Calculated properties

Formula & Symmetry & System & Functional & Atomic volume [Å³ per atom] & experiment \\
\hline
F$_{5}$LiNa$_{4}$ & I4/mmm & (001) in-plane biaxial strain of -1% & PET-MAD-S 1.6 (machine-learned potential) & 11.3 & - \\
face-centered cubic niobium & - & - & PET-OMat-S (machine-learned potential) & 18.9 & Nb (Im-3m): volume 17.98 Å³/atom (diffraction) \\
Co3NiSi8 & R-3m & -1% biaxial strain in the (0001) plane & PBEsol & 12.4 & - \\
AsBaCo$_{2}$O$_{8}$Sb & R3 & - & MACE-MPA-0 (machine-learned potential) & 14.9 & - \\
BaIrO3 & Pm-3m & - & PET-OMat-S (machine-learned potential) & 13.6 & volume 13.79 Å³/atom (diffraction) \\
HgTa$_{3}$ & Pm-3m & - & PBE & 18.5 & - \\
SnPb5Si2 & P3m1 & - & r²SCAN & 34.9 & - \\
CaFe$_{2}$HfO$_{6}$ & R32 & - & PBE & 10.7 & - \\
AgCu$_{3}$Ni$_{2}$Sn$_{2}$ & Amm2 & under 12 GPa & LDA & 12.8 & - \\
Mg$_{2}$Nb$_{2}$NiO$_{8}$ & C2/c & - & PBE+U & 11.4 & - \\
AsNiTm & F-43m & - & PET-OMat-S (machine-learned potential) & 18.3 & - \\
wurtzite aluminum antimonide & - & - & PBEsol & 29.3 & AlSb (F-43m): volume 28.86 Å³/atom (diffraction) \\
NbO$_{6}$SbTi & P-1 & (001) in-plane biaxial strain of +1% & PBEsol & 12.3 & - \\
LuMg3 & Pm-3m & - & SevenNet-0 (machine-learned potential) & 24.6 & - \\
Ge$_{3}$Se$_{4}$Sn & Cc & - & rev-vdW-DF2 & 24.5 & - \\
rhombohedral lithium niobate & R3c & - & PET-OMAD-S (machine-learned potential) & 10.5 & volume 10.55 Å³/atom (diffraction) \\
GeO$_{6}$Si$_{2}$ & C222 & (001) in-plane biaxial strain of -0.8% & PBEsol & 14.6 & - \\
HgGeO3 & R32 & at a pressure of 6 GPa & PBEsol & 11.4 & - \\
O$_{6}$PbSnZr$_{2}$ & R3m & - & PBEsol & 14.5 & - \\
MgZnSn2O6 & Pm & +0.5% uniaxial strain along [010] & PET-OMAD-S (machine-learned potential) & 11.8 & - \\
IrLi$_{4}$O$_{6}$Ru & C2 & - & SevenNet-l3i5 (machine-learned potential) & 9.3 & - \\
Ga$_{8}$S$_{3}$Se$_{2}$Te$_{3}$ & P4mm & - & PBE & 24.4 & - \\
NbCo2 & Fd-3m & - & LDA & 11.9 & volume 12.95 Å³/atom (diffraction) \\
NiSi$_{4}$Ti & R-3m & [11-20] axis strained uniaxially by -0.5% & MACE-MPA-0 (machine-learned potential) & 14.7 & - \\